According to HSE06, diamond (C) ((111) biaxial strain, ε = -1.5%) has a theoretical min. direct gap of 6.686 eV. When unstrained C (Fd-3m) is measured, the smallest direct gap is 7.3 eV (ultraviolet reflectance with Kramers-Kronig analysis).